Hg5Se2Te3 in R3m; PET-MAD-S 1.6 (machine-learned potential); elastic stiffness c44: 7.85 GPa; VRH Poisson's ratio: 0.385; vL (polycrystal): 2.653 km s⁻¹; polycrystalline shear wave velocity: 1.149 km s⁻¹; elastic Debye temperature θD: 120.2 K
MgZn3Se2Te2 in P3m1, +2.4% biaxial strain in the (0001) plane; PBEsol; computed VBM–CBM gap: 0.67 eV
KLiBi2O6 in R3; PBEsol (remark: doubtful); harmonic average of the effective mass of holes over crystal directions: 2.726 m₀
NaOH in Pbcm; r2SCAN (remark: doubtful: it includes the strain energy of another functional's geometry); formation enthalpy: -1.46 eV/atom; vs experiment: NaOH (Cmcm): formation enthalpy -425.61 kJ/mol, or -1.4704 eV/atom (298.15 K)
WMoSe4, freestanding sheet, +1% equibiaxial in-plane strain; GFN1-xTB (tight binding) (remark: without LO-TO splitting); ω_max(Γ): 304 1/cm
Ge, freestanding sheet; PBE+D3(BJ); density of states N(E) averaged over approximately EF ± 0.2 eV: 0.186 states/eV per atom
Ba2ZrTiO6 in P4mm; SevenNet-0 (machine-learned potential); atomic volume: 14.3 Å³ per atom
RbCuAlN2 in P-4m2, biaxial ε∥ = +1%, (001) plane; PET-OMat-S (machine-learned potential); atomic volume: 17.3 Å³ per atom
rock-salt ScN in Fm-3m, [110] axis strained uniaxially by -3.6%; TPSS; density of states N(E) averaged over approximately EF ± 0.2 eV: 0.025 states/eV per atom
Ag2PdSn in P3m1, on the lattice of Ag2CuSn; LDA (remark: doubtful); average vF: 8.195 10⁵ m/s
CaTl2Sn in P4/mmm; r2SCAN; atomic volume: 27.7 Å³ per atom
TiCoGe2 in Pmn21; SCAN (remark: doubtful: it includes the strain energy of another functional's geometry); formation enthalpy: -0.29 eV/atom
Bi4PO4Br in C2/m; HSE06; computed VBM–CBM gap: 1.00 eV
tetragonal Ta5Si3; PET-OMat-S (machine-learned potential); formation enthalpy: -0.61 eV/atom; vs experiment: formation enthalpy -335 kJ/mol (298 K)
VNbCN in R3m; PET-OMat-S (machine-learned potential); atomic volume: 10.2 Å³ per atom
Mo2SSe3, freestanding sheet, uniaxially strained in-plane by +2%, normal to a shortest lattice vector, remaining dimensions unchanged; HSEsol (remark: doubtful); electron affinity (EA): 3.79 eV
MnSnBi in Fmmm; PBE; a: 5.619 angstrom; lattice constant b: 9.804 angstrom; c: 9.877 angstrom; D_calc: 9.342 g/cm³; mean NN distance: 2.907 angstrom; shortest center-to-vertex distance in the Mn coordination polyhedron: 2.809 angstrom
Ga2TeSe in P3m1; HSE06@PBE; computed direct band gap: 0.922 eV; vs experiment: GaTe0.5Se0.5 (alloy, monoclinic, C2/m): band gap 1.8 eV (nanostructure, photoluminescence)
beta-MoSi2; revPBE (remark: doubtful: the gap is so narrow that the bands may be crossed or inverted); computed VBM–CBM gap: 0.05 eV
GeSi2C2 in R3m; LDA; density of states N(E) averaged over approximately EF ± 0.2 eV: 0.228 states/eV per atom
collinsite (Ca2MgH4P2O10), biaxial ε∥ = -1%, (001) plane; vdW-DF-C09; conduction-band effective mass: 0.47 m₀
Ge2BiSbSe5 in R3m; r2SCAN+rVV10 (remark: doubtful: it includes the strain energy of another functional's geometry); formation enthalpy: -0.25 eV/atom
Ge5C7 in Cm, P = 4 GPa; r2SCAN; atomic volume: 11.8 Å³ per atom
SnGeSi10 in Cm, biaxial ε∥ = -1.2%, (010) plane; GFN1-xTB (tight binding); computed VBM–CBM gap: 0.28 eV
Cu2InGaO4 in P-3m1, on the lattice of Cu2InAlO4; GW (G0W0 from PBE); computed VBM–CBM gap: 1.55 eV
In3AlN4 in Cm; GFN1-xTB (tight binding); atomic volume: 16.1 Å³ per atom
MgZnSSe in P3m1, [0001] axis strained uniaxially by +1.6%; PET-OMAD-S (machine-learned potential); total energy per atom referenced to zero strain: 1.438 meV/atom; σ_uniaxial (tensile > 0): 1.319 GPa
W3MoO12 in I4mm, [110] axis strained uniaxially by -1.6%; PBEsol; total energy per atom referenced to zero strain: 2.514 meV/atom; σ_uniaxial (tensile > 0): -3.461 GPa
VMo4Si10 in I4/mmm; vdW-DF-cx (remark: doubtful: it includes the strain energy of another functional's geometry); formation enthalpy: -0.51 eV/atom
In2GaAlP4 in I-4, -2% biaxial strain in the (100) plane; PBEsol; harmonic average of the effective mass of holes over crystal directions: 0.226 m₀; total energy per atom referenced to zero strain: 6.535 meV/atom; average in-plane stress (tensile positive): -2.326 GPa
PtCu5 in C2/m, [001] axis strained uniaxially by +1%; r2SCAN; largest Pt–ligand distance in the first coordination shell: 2.699 angstrom; average lateral strain: -0.410 %
WMoN2 in P63/mmc; LDA (remark: without LO-TO splitting); ω_max(Γ): 600 1/cm